Calculations on zinc metavanadate (ZnV2O6) in C2, #5 ((001) plane strained biaxially by +2.25%) with GGA-PBEsol yield a computed E_g of 2.5 eV. Experiment gives unstrained ZnV2O6 (C2/m) a band gap of 2.09 eV (powder, diffuse reflectance).